First-principles data

At the PET-OMat-S (machine-learned potential) level, AlCuLi$_{2}$As$_{2}$ [R3m] (external pressure of 10 GPa) shows a mean atomic volume of 15 Å³ per atom.

At the AM05 level, NbNO [I4$_{1}$md] shows a mean atomic volume of 13 Å³ per atom. When NbNO (P21/c) is measured, the volume is 10.65 Å³/atom (diffraction).

According to MACE-MPA-0 (machine-learned potential), Al$_{2}$CS [P3m1] has a mean atomic volume of 16 Å³ per atom.

According to PBEsol, Au3Cu5Sn8 [P-3m1] has a mean atomic volume of 20 Å³ per atom.

According to LDA, NiMnSSe [Pmc2$_{1}$] (-1% [100] uniaxial strain) has a mean atomic volume of 16 Å³ per atom.

According to MACE-MPA-0 (machine-learned potential), Cu$_{7}$Mo$_{6}$ [R$\bar{3}$m] has a mean atomic volume of 13 Å³ per atom.

At the PET-OMat-S (machine-learned potential) level, lanthanum tantalate (LaTaO$_{4}$) [P2/c] (-1% [001] uniaxial strain) shows a mean atomic volume of 14 Å³ per atom. In the lab, unstrained LaTaO4 (Cmc21) shows a volume of 13.72 Å³/atom (diffraction).

According to PET-OMat-S (machine-learned potential), ZnMg$_{3}$O$_{4}$ [P4/mmm] (-3.6% [001] uniaxial strain) has a mean atomic volume of 10 Å³ per atom.

At the LDA level, Zr$_{2}$Ru$_{3}$N$_{5}$ [R$\bar{3}$m] shows a mean atomic volume of 10 Å³ per atom.

According to SevenNet-0 (machine-learned potential), auric sulfide (Au$_{2}$S$_{3}$) [Fdd2] has a mean atomic volume of 22 Å³ per atom.

At the GFN1-xTB (tight binding) level, MoWS$_{2}$Se$_{2}$ [Pm] (-4.5% isotropic strain within the (001) plane) (remark: doubtful: it relaxed to a cell whose proportions differ from the given one's by over 8%) shows a mean atomic volume of 17 Å³ per atom.

At the PBEsol level, AlMoPt2 [Pmm2] shows a mean atomic volume of 15 Å³ per atom.

According to PBE, NbPb$_{2}$ScO$_{6}$ [Pmm2] has a mean atomic volume of 14 Å³ per atom.

According to rev-vdW-DF2, Sn$_{2}$K$_{2}$PSb [P3m1] has a mean atomic volume of 34 Å³ per atom.

According to CHGNet 0.3.0 (machine-learned potential), CuPt$_{2}$Fe [Pmmm] (+2% [010] uniaxial strain) has a mean atomic volume of 14 Å³ per atom.

At the PBE level, Cd$_{2}$Sc$_{2}$CP$_{2}$ [P$\bar{6}$m2] shows a mean atomic volume of 20 Å³ per atom.

At the PBEsol level, AlIn$_{2}$P$_{3}$ [Imm2] shows a mean atomic volume of 24 Å³ per atom.

At the PBEsol level, clinoenstatite (magnesium metasilicate) [P2$_{1}$/c] (+1.6% isotropic strain within the (010) plane) shows a mean atomic volume of 11 Å³ per atom. In the lab, unstrained MgSiO3 (P21/c) shows a volume of 10.45 Å³/atom (diffraction).

According to PET-OMat-S (machine-learned potential), WTiN [Cmmm] has a mean atomic volume of 12 Å³ per atom.

At the PET-MAD-S 1.6 (machine-learned potential) level, zinc(II) selenide (ZnSe) [P6$_{3}$mc] shows a mean atomic volume of 23 Å³ per atom. As measured, ZnSe (F-43m) has a volume of 22.55 Å³/atom (diffraction).

According to WC, W$_{2}$VTa [Pmmm] has a mean atomic volume of 16 Å³ per atom.

At the PBEsol level, NbTaP$_{2}$ [Cm] (+0.8% isotropic strain within the (010) plane) shows a mean atomic volume of 16 Å³ per atom.

According to LDA, low quartz (silicon dioxide) has a mean atomic volume of 12 Å³ per atom. Measurements on SiO2 (P3221) find a volume of 12.55 Å³/atom (diffraction).

According to PET-OMAD-S (machine-learned potential), rhombohedral antimony has a mean atomic volume of 30 Å³ per atom. When it is measured, the volume is 30.20 Å³/atom (diffraction).

According to SevenNet-l3i5 (machine-learned potential), double perovskite Ba$_{2}$MgTeO$_{6}$ has a mean atomic volume of 14 Å³ per atom.

At the vdW-DF-cx level, Fe$_{4}$SeTe$_{3}$ [P4mm] shows a mean atomic volume of 20 Å³ per atom.

According to PBE, Nb$_{2}$Ta$_{2}$CN$_{3}$ [P3m1] has a mean atomic volume of 11 Å³ per atom.

At the PBE level, NiPtCoRu [Pmmm] (remark: doubtful) shows a mean atomic volume of 13 Å³ per atom.

According to PET-MAD-S 1.6 (machine-learned potential), VGaC₂ [P3m1, no. 156] has a mean atomic volume of 12 Å³ per atom.

According to PBE+U, Cr$_{2}$Rb$_{3}$O$_{2}$F$_{7}$ [C2/c] has a mean atomic volume of 17 Å³ per atom.

According to PBE, delta-tantalum mononitride has a mean atomic volume of 11 Å³ per atom. In experiments on TaN (P6/mmm), the volume is 11.31 Å³/atom (diffraction).

According to PBE, ScTe$_{2}$Sb$_{3}$Se [R3m] has a mean atomic volume of 29 Å³ per atom.